Simulation summary

At the revPBE+D3(BJ) level, the (100) Cd<sub>2</sub>ZnTe<sub>3</sub> surface (space group I-4m2) (t<sub>film</sub> = 4.5 Å) (remark: doubtful: it includes the strain energy of another functional's geometry) shows a surface energy γ of 0.46 J/m2.
At the LDA level, Sc<sub>3</sub>TiN<sub>4</sub> (space group Pm-3m) (remark: doubtful) shows a DOS within ~0.4 eV of E<sub>F</sub> of 0.158 states/eV per atom and a ScN–TiN mixing energy (Fm-3m endmembers as reference) of 9.613 meV/atom.
According to PBE+D3, the neutral Sb<sub>Te</sub> defect (6-fold site) in rhombohedral Sb<sub>2</sub>Te<sub>3</sub> (space group R-3m) (+2% biaxial (0001) strain, 35-atom supercell, Te-rich conditions) has an E<sub>f</sub> of 1.04 eV.
According to PBE, a (001) film of ZrSiO4 (about 8 Å thick) has a conduction band minimum below the vacuum level of 3.21 eV.
At the PET-OMat-S (machine-learned potential) level, the (10-10) Ce<sub>2</sub>ZrO<sub>6</sub> surface (space group P-3m1) (t<sub>film</sub> = 13.0 Å) shows a surface energy γ of 1.18 J/m2.
At the PBE level, Pt<sub>2</sub>Ni<sub>2</sub>Si<sub>3</sub>Ge (space group I4mm) (remark: doubtful: the average over energy may be far from the value at the Fermi level itself, and can even change the other way) shows a DOS within ~0.4 eV of E<sub>F</sub> of 0.250 states/eV per atom.
At the PET-OMat-S (machine-learned potential) level, Pd<sub>2</sub>Ga (space group Pnma) shows a cell volume per atom of 15.0 Å^3/atom. Experimentally, Pd2Ga (Pnma) has a volume of 14.54 Å³/atom (diffraction).
According to PET-OMAD-S (machine-learned potential), Mg<sub>4</sub>HgSSe<sub>4</sub> (space group Cm) has a cell volume per atom of 25.9 Å^3/atom.
According to PBEsol0, the La<sub>Y</sub> defect (site 1 of 2) in Y<sub>2</sub>Ni<sub>2</sub>SiTe (space group R3m) (sublattice concentration 1/8) has a computed widest DOS gap near the Fermi level E<sub>F</sub> of 1.257 eV and a computed energy gap between occupied and unoccupied states of 1.257 eV.
At the revPBE level, the neutral Va<sub>Ni</sub> defect in hexagonal CsNiF<sub>3</sub> (30-site supercell) shows a net magnetic moment of the simulation cell (spin only) of 12 μB and a largest atomic spin magnetic moment of 1.923 μB.
At the r2SCAN level, Ga<sub>4</sub>SbAs<sub>2</sub>P (space group P-42m) shows an E<sub>f</sub> of -0.37 eV/atom.
At the PBE level, MnNbO<sub>4</sub> (space group I-4m2) shows a total magnetic moment per atom of 0.66 μB per atom.
According to PBE, the Pt<sub>Ni</sub> defect (7-fold site) in CaNi<sub>4</sub>PbSi<sub>2</sub> (space group P-6m2) (sublattice concentration 1/16) has a DOS within ~0.4 eV of E<sub>F</sub> of 0.576 states/eV per atom.
At the HSE06 level, a 2D sheet of MnSb<sub>2</sub>F<sub>12</sub> shows a valence band maximum below the vacuum level of 10.16 eV.
At the PET-OMat-S (machine-learned potential) level, the (100) surface of YTiGe (space group P4/nmm) (8.0 Å film) shows a surface energy γ of 1.45 J/m2.
At the rVV10 level, the W<sub>Mo</sub> defect (site 3 of 4) in Mo<sub>4</sub>Se<sub>3</sub>Te<sub>5</sub> (space group Pm) (sublattice concentration 1/8) shows a unit-cell edge length a of 6.260 Å, a lattice parameter b of 3.469 Å, a lattice parameter c of 13.72 Å, an average distance from the dopant site to its 8 nearest neighbors of 2.802 Å and a ΔV<sub>atom</sub>/V<sub>atom</sub> of 0.266 %.
According to PBEsol+SOC, a 2D sheet of Nb<sub>2</sub>W<sub>2</sub>S<sub>4</sub>TeSe<sub>3</sub> has a DOS within ~0.4 eV of E<sub>F</sub> of 0.496 states/eV per atom.
According to PBE, Sn<sub>3</sub>C<sub>2</sub>Ge (space group P3m1) has a unit-cell edge length a of 3.807 Å and a lattice parameter c of 9.713 Å.
According to PBEsol, the neutral Va<sub>Mg</sub> defect (site 2 of 2) in MgZn<sub>2</sub>O<sub>3</sub> (space group R3) (24-site supercell) (remark: doubtful: the moment doesn't fit the electron count, so bands are partly filled on this k-mesh) has a net magnetic moment of the simulation cell (spin only) of 1.822 μB and a largest atomic spin magnetic moment of 0.297 μB.
At the EAM (force field) level, FePd<sub>2</sub>Pt (space group Fmmm) shows a cell volume per atom of 13.8 Å^3/atom.
According to PBEsol+D3(BJ), a 2D sheet of BiSbSe<sub>3</sub> (space group R3m) (2-layer) (remark: doubtful) has a conduction band minimum below the vacuum level of 5.05 eV.
According to PBEsol, the (110) MnNi<sub>4</sub> surface (space group I4/mmm) (t<sub>film</sub> = 6.9 Å) (remark: doubtful) has a surface energy γ of 2.81 J/m2.
At the PW91 level, AlInO<sub>3</sub> (space group R3c) shows an E<sub>f</sub> of -2.29 eV/atom.
According to PBEsol, the (100) Nb<sub>2</sub>C surface (space group Pnma) (t<sub>film</sub> = 5.4 Å) has a work function φ of 3.46 eV.